Ti2SrPbO6 [Pmm2] by GGA-PBE → atomic volume 13.9 A^3/atom
InSr2SbN4 [C2/m], under biaxial strain of -0.75% in the (001) plane by PET-OMat-S (machine-learned potential) → atomic volume 14.7 A^3/atom
1T-titanium ditelluride by PBE+D3(BJ) → atomic volume 25.2 A^3/atom; vs experiment: volume 26.76 Å³/atom (diffraction)
rhombohedral BiAlO3 [R3c], +1% biaxial strain in the (0001) plane by MACE-MPA-0 (machine-learned potential) → atomic volume 11.8 A^3/atom
AlGa2As3 [P3m1], under biaxial strain of -1.5% in the (0001) plane by GGA-PBEsol → atomic volume 22.2 A^3/atom
HgCd4S3Se2 [R3m] by Stillinger-Weber (force field) → atomic volume 26.0 A^3/atom
LaScO3 [P3m1], at 3 GPa by GGA-PBE → atomic volume 13.8 A^3/atom; vs experiment: LaScO3 (Pnma) at ambient pressure: volume 13.31 Å³/atom (diffraction)
AlGaAsSb [P3m1], uniaxial strain ∥ [1-100]: +1% by SevenNet-0+D3(BJ) (machine-learned potential) → atomic volume 25.8 A^3/atom
sphalerite-type cadmium telluride by RPBE → atomic volume 38.5 A^3/atom; vs experiment: volume 34.01 Å³/atom (diffraction)
Ga7P4Sb3 [Cm], Cm site ordering, fraction of unlike pairs = 33% by GGA-PBE → atomic volume 24.4 A^3/atom
NiCo2Fe3 [Cmmm], under biaxial strain of -0.75% in the (010) plane by EAM (force field) (remark: doubtful: it relaxed to a cell whose proportions differ from the given one's by over 8%) → atomic volume 11.3 A^3/atom
PbC5 [P3m1] by PET-MAD-S 1.6 (machine-learned potential) → atomic volume 9.8 A^3/atom
CuCoNb [Imma], under biaxial strain of +0.8% in the (001) plane by PET-OMat-S (machine-learned potential) → atomic volume 13.4 A^3/atom
OsCaO2S [P4/mmm] by SevenNet-0 (machine-learned potential) → atomic volume 15.0 A^3/atom
Zn2Ni2SbAs [P4mm] by GGA-PBE → atomic volume 15.4 A^3/atom
rutile germanium oxide, under biaxial strain of +2% in the (001) plane by CHGNet 0.3.0 (machine-learned potential) → atomic volume 10.0 A^3/atom; vs experiment: unstrained GeO2 (P42/mnm): volume 9.20 Å³/atom (diffraction)
rutile MnF2 [P42/mnm] by PBE+U → atomic volume 13.6 A^3/atom; vs experiment: volume 13.10 Å³/atom (diffraction)
beta-TaNO [P21/c] by PET-OMAD-S (machine-learned potential) → atomic volume 10.6 A^3/atom; vs experiment: volume 10.66 Å³/atom (diffraction)
Zr2PbCaO6 [Pmm2] by GGA-PBEsol → atomic volume 14.2 A^3/atom
bcc sodium by PET-MAD-S 1.6 (machine-learned potential) → atomic volume 37.6 A^3/atom; vs experiment: volume 37.71 Å³/atom (5 K, diffraction)
AlIn2Cu3O6 [P-3m1], under biaxial strain of -0.5% in the (10-10) plane by SevenNet-l3i5 (machine-learned potential) → atomic volume 12.8 A^3/atom
MoHfC2 [R-3m] by GGA-PBEsol → atomic volume 11.1 A^3/atom
Al3Ru2Ti3 [Pmm2], uniaxial strain ∥ [100]: -0.8% by GGA-PBE → atomic volume 15.0 A^3/atom
marcasite-type FeSe2 [Pnnm], +1.5% uniaxial strain along [001] by GGA-PBE (remark: doubtful) → atomic volume 16.9 A^3/atom; vs experiment: unstrained FeSe2 (Pnnm): volume 16.61 Å³/atom (diffraction)